DFT results

compound & space group & system & experiment & method & calculated energy band gap [eV] \\
\hline
NaLi$_2$AsO$_4$ & Pmn2$_1$, #31 & - & - & r2SCAN+rVV10 & 4.92 \\
Zr$_4$NiGa & P4/mcc, #124 & (101) facet, 4.1 Å film & - & r2SCAN+rVV10 & 0.00 \\
HfZrCoAs & P21/m & (100) surface, 9.9 Å film & - & rev-vdW-DF2 & 0.00 \\
Zr$_2$NbRh & P4/mmm, #123 & (110) facet, 7.0 Å film & - & HSE06 & 0.00 \\
CoAg & P$\bar{3}$m1, #164 & (10$\bar{1}$0) facet, 7.0 Å film & - & HSE06 & 0.00 \\
TlCl & Fm$\bar{3}$m, #225 & (001) facet, 12.7 Å film & bulk TlCl (CsCl structure, Pm-3m): band gap 3.25 eV (4.2 K, indirect, X6+ to R6-) & SCAN & 3.38 \\
UNi2In & Fm-3m & - & band gap 0 eV (MnCu2Al type, a metal, no gap) & HSE12 & 0.00 \\
NiSi$_2$ & - & (311)-oriented film, about 15 Å thick & - & HSE06 & 0.00 \\
ordered Ga$_{0.6}$Al$_{0.4}$P$_{0.2}$As$_{0.8}$ & Cm, #8 & (010) facet, 4.0 Å film & - & WC & 1.85 \\
ZnIn$_2$Se$_4$ & P3m1, #156 & atomically thin sheet, 2 layers & bulk ZnIn2Se4 (I-4): band gap 1.82 eV & r2SCAN+rVV10 & 0.00 \\
CaTlBr$_3$ & P2$_1$/m, #11 & atomically thin sheet, 1 layer & - & r2SCAN+rVV10 & 4.29 \\
ordered Rb$_{0.5}$K$_{0.5}$C & Pnma, #62 & (010) facet, 14.3 Å film & - & HISS & 4.11 \\
NbNi$_4$P$_2$ & P4$_2$/mnm, #136 & (001) facet, 7.0 Å film & - & SOGGA & 0.00 \\
Mg3Y3Au2Cu & P-62m & (10-10) surface, 6.5 Å film & - & r²SCAN & 0.00 \\
TaW & Fd$\bar{3}$m, #227 & (311) facet, 3.9 Å film & - & HISS & 0.00 \\
Sn$_2$ZnO$_3$ & Pmn2$_1$, #31 & atomically thin sheet, 1 layer & - & r2SCAN+D3(BJ) & 2.52 \\